Calculated properties

PBEsol on HSE06 bands+SOC gives Sc2GaN3 (No. 164) (-0.5% biaxial strain in the (0001) plane) an electron mobility (directional average, 300 K) of 390.7 cm2/V·s, an average electron mobility in the strained plane at room temperature of 399.5 cm2/V·s, an out-of-plane electron mobility at room temperature under in-plane strain of 373.2 cm2/V·s, a 300 K hole mobility μ_p, avg. over crystal directions of 201.2 cm2/V·s, a mean in-plane hole mobility at room temperature (plane of strain) of 87.65 cm2/V·s and a hole mobility μ_⊥ at room temperature (perpendicular to the strain plane) of 428.4 cm2/V·s.

PBEsol on HSE06 bands+SOC gives InS (No. 166) (remark: doubtful) an electron mobility (directional average, 300 K) of 586.1 cm2/V·s, a μ_e,ab (300 K) of 519.9 cm2/V·s, a c-axis electron mobility μ_n (300 K) of 718.5 cm2/V·s, a 300 K hole mobility μ_p, avg. over crystal directions of 74.84 cm2/V·s, an in-plane (ab) hole mobility at room temperature of 22.37 cm2/V·s and a hole mobility along the c axis at room temperature of 179.8 cm2/V·s. Measurements on InS (Pnnm) find an electron mobility of 50 cm²/(V s) (single crystal, 295 K, Hall mobility, Hall effect). Measurements on InS (orthorhombic, Pnnm) find an electron mobility of 50 cm²/(V s).

PBEsol on HSE06 bands+SOC predicts that wurtzite BeO (+1.5% biaxial strain in the (11-20) plane) has an electron mobility (directional average, 300 K) of 458.9 cm2/V·s, an average electron mobility in the strained plane at room temperature of 471.4 cm2/V·s and an out-of-plane electron mobility at room temperature under in-plane strain of 433.9 cm2/V·s.

PBEsol on HSE06 bands+SOC predicts that MgZn2O3 (No. 44) has an electron mobility (directional average, 300 K) of 222.4 cm2/V·s.

PBEsol on HSE06 bands+SOC predicts that zinc blende GaAs (+0.75% shear strain between [110] and [001]) has an electron mobility (directional average, 300 K) of 9531 cm2/V·s and a 300 K hole mobility μ_p, avg. over crystal directions of 463.4 cm2/V·s. As measured, unstrained GaAs (F-43m) has an electron mobility of 8800 cm²/(V s) (low-field) and a hole mobility of 400 cm²/(V s) (300 K, handbook's upper value for pure samples).

PBEsol on HSE06 bands+SOC gives GeSi2 (No. 141) (+2.4% biaxial strain in the (001) plane) an electron mobility (directional average, 300 K) of 1339 cm2/V·s, an average electron mobility in the strained plane at room temperature of 1941 cm2/V·s, an out-of-plane electron mobility at room temperature under in-plane strain of 136.5 cm2/V·s, a 300 K hole mobility μ_p, avg. over crystal directions of 9452 cm2/V·s, a mean in-plane hole mobility at room temperature (plane of strain) of 8274 cm2/V·s and a hole mobility μ_⊥ at room temperature (perpendicular to the strain plane) of 11810 cm2/V·s.

PBEsol on HSE06 bands+SOC gives CdZnSSe (No. 160) (-3% uniaxial strain along [0001]) an electron mobility (directional average, 300 K) of 457.2 cm2/V·s, a μ_n (∥ stress, 300 K) of 461.9 cm2/V·s, an average electron mobility perpendicular to the stress at room temperature of 454.9 cm2/V·s, a 300 K hole mobility μ_p, avg. over crystal directions of 63.78 cm2/V·s, a μ_p (∥ stress, 300 K) of 21.41 cm2/V·s and a mean hole mobility transverse to the applied stress at room temperature of 84.97 cm2/V·s.

PBEsol on HSE06 bands+SOC gives NaGeP (No. 186) an electron mobility (directional average, 300 K) of 225.5 cm2/V·s, a μ_e,ab (300 K) of 275.5 cm2/V·s, a c-axis electron mobility μ_n (300 K) of 125.5 cm2/V·s, a 300 K hole mobility μ_p, avg. over crystal directions of 36.60 cm2/V·s, an in-plane (ab) hole mobility at room temperature of 5.499 cm2/V·s and a hole mobility along the c axis at room temperature of 98.80 cm2/V·s.